Simulation summary

Task: estimate the DFT (PBEsol) result for Li<sub>2</sub>TaNbO<sub>6</sub> (R3) (at 4 GPa).
Answer: volume 10.2 Å³/atom

Task: estimate the DFT (PBEsol) result for bismuth nickelate (R3c).
Answer: volume 11.1 Å³/atom

Task: estimate the DFT (PBE) result for LaBiAl2O6 (I-42m) (+1.5% biaxial strain in the (001) plane).
Answer: volume 11.3 Å³/atom

Q: What does DFT-LDA give for ZnCd<sub>2</sub>F<sub>2</sub>Br<sub>4</sub> (P4/mmm)?
A: The volume is 26.3 Å³/atom.

Q: What does DFT-LDA give for Be2Hf2AlSb (P-6m2) (-1.6% biaxial strain in the (0001) plane)?
A: The volume is 15.4 Å³/atom.

Q: What does PET-MAD-S 1.6 (machine-learned potential) give for Tl2As2HfS6 (P-3)?
A: The volume is 26.1 Å³/atom.

Task: estimate the PET-OMat-S (machine-learned potential) result for Cu<sub>2</sub>SSe (P3m1) (+0.75% biaxial strain in the (0001) plane).
Answer: volume 18.8 Å³/atom

Task: estimate the optB88-vdW result for WSSe (P-6m2) (at 1.5 GPa).
Answer: volume 19.3 Å³/atom

Task: estimate the DFT (PBEsol) result for In<sub>3</sub>Ga<sub>3</sub>N<sub>4</sub>Sb<sub>2</sub> (Cm).
Answer: volume 17.7 Å³/atom

Task: estimate the DFT (PBE) result for GeSiN<sub>2</sub>O (Cm) (+1% uniaxial strain along [010]).
Answer: volume 13.2 Å³/atom

Q: What does WC give for CaCd2 (Imma)?
A: The volume is 25.0 Å³/atom.

Task: estimate the DFT-LDA result for alpha-GeSe (Pnma).
Answer: volume 21.2 Å³/atom
Measurements on it find a volume of 22.91 Å³/atom (diffraction).